First-principles data

crystal, symmetry, system, method, remark, ΔEf [eV atom⁻¹], experiment
RhPt4, R-3m, -, PET-OMAD-S (machine-learned potential), -, -0.01, -
TaMoS2Se2, P2/m, "two-dimensional structure, 1 layer", rVV10, -, -0.75, -
BaCuAsS4, I-4, -, r2SCAN+D3(BJ)-ATM, -, -0.90, -
cristobalite-type germanium dioxide, P4_12_12, -, MACE-MPA-0 (machine-learned potential), -, -1.79, "GeO2 (P3121): formation enthalpy -550 kJ/mol (298 K, thermochemical tables)"
HfTi7C4N4, R3m, -, mBEEF, doubtful: it includes the strain energy of another functional's geometry, -1.41, -
Ta2Mo3CrN6, C2/m, -, PBEsol, -, -0.81, -
BeZnMg6S8, Amm2, -, SG4, -, -1.18, -
KMgCuSe2, P2/c, -, r2SCAN, -, -1.07, -
SnLa2PbO6, R3, -, PBEsol, -, -2.48, -
MgSc2Hf, R-3m, -, TM, doubtful: it includes the strain energy of another functional's geometry, 0.02, -
HfTi3Al2, P-3m1, -, PBEsol, -, -0.32, -
Mo5Al3, I4/mcm, -, HSE06, doubtful: it includes the strain energy of another functional's geometry, -0.13, -